Computed values

Crystal  Symmetry  Case  Theory  Remark  Result  lab value
CaMg<sub>4</sub>Sc  R3m  -  r²SCAN  doubtful: it includes the strain energy of another functional's geometry  formation energy -0.03 eV per atom  -
GaAlN2  P3m1  -  MACE-MPA-0 (machine-learned potential)  without LO-TO splitting  highest zone-center phonon 698 cm⁻¹  -
CuPdNiZn  F-43m  -  PET-OMat-S (machine-learned potential)  -  bulk modulus 152 GPa  -
Mo<sub>2</sub>Re<sub>2</sub>ZnAl  Cm  +3.6% biaxial strain in the (100) plane  PBEsol  -  density of states within about 0.2 eV of the Fermi level 0.625 states/eV per atom; energy relative to the unstrained cell 36.81 meV/atom; mean in-plane stress, positive in tension 11.02 GPa  -
Co<sub>3</sub>Ag<sub>3</sub>Sn<sub>2</sub>  Pmm2  -1% biaxial strain in the (100) plane  PBE  -  longest distance from Sn to its first shell of neighbours 3.050 Å; strain normal to the (100) plane 0.976 %  -
C (carbon)  Fd-3m  -  GW (G0W0 from LDA)  -  computed smallest direct gap 7.315 eV  smallest direct gap 7.02 eV (diamond, single crystal, 295 K, type IIb, optical)
MnSe2O6  P21/c  -  PET-OMat-S (machine-learned potential)  -  volume 14.7 Å³ per atom  -
Cs3Bi2  C2/c  +1% uniaxial strain along [100]  PBEsol  -  computed band gap 0.00 eV  -
LiTaO<sub>3</sub> (lithium metatantalate)  Cmcm  -2% biaxial strain in the (100) plane  PBEsol  -  volume 13.7 Å³ per atom  unstrained LiTaO3 (R3c): volume 10.57 Å³/atom (293 K, diffraction)
Ba<sub>4</sub>V<sub>2</sub>O<sub>9</sub>  P6<sub>3</sub>/m  -  PBE+U  -  largest spin moment on one atom 0.000 μB  -
K2CuBiF6  P4/mmm  -  PET-MAD-S 1.6 (machine-learned potential)  -  volume 17.9 Å³ per atom  -
WSiC<sub>2</sub>  P3m1  -  PBE  -  formation energy 0.20 eV per atom  -
HfVSe<sub>2</sub>Te<sub>2</sub>  -  isolated sheet, +2% uniaxial strain along a shortest lattice vector  PBEsol  doubtful  work function 5.25 eV  -
ThCoPb  P-62m  -  PBEsol  -  formation energy -0.30 eV per atom  -
MgZnNBr  R3m  at 0.5 GPa  r²SCAN+rVV10  -  volume 14.8 Å³ per atom  -
NiAs-type molybdenum mononitride  P6<sub>3</sub>/mmc  -  optB88-vdW  -  formation energy -0.61 eV per atom  MoN (phase not stated): formation enthalpy -70 kJ/mol
GeSi5C6  P3m1  -  SevenNet-0 (machine-learned potential)  -  formation energy -0.16 eV per atom  -
InGaO<sub>3</sub>  Cm  -  PBEsol  doubtful  hole mass (harmonic mean over directions) 3.572 m_e  -
GdLuO<sub>3</sub>  P3m1  on the lattice of LaLuO3  PBE  -  largest spin moment on one atom 6.771 μB  -
Ru<sub>2</sub>NiAl  Fm-3m  at 4 GPa  PBEsol  -  computed band gap 0.00 eV  -
zinc-blende gallium(III) nitride  F-43m  -  Tersoff (force field)  -  volume 11.4 Å³ per atom  GaN (P63mc): volume 11.52 Å³/atom (diffraction)
TaNbN2  P-6m2  -  PBE  -  lattice constant a 2.973 Å; lattice constant c 5.592 Å; density 11.71 g/cm³; mean distance to the nearest neighbour 2.213 Å; shortest distance from Ta to its first shell of neighbours 2.212 Å; longest distance from Ta to its first shell of neighbours 2.212 Å  -
Ru3IrCo3  P3m1  -  PET-OMat-S (machine-learned potential)  without LO-TO splitting  highest zone-center phonon 278 cm⁻¹  -
TiNbC<sub>2</sub>  P4/mmm  -  PET-MAD-S 1.6 (machine-learned potential)  -  formation energy -0.90 eV per atom  -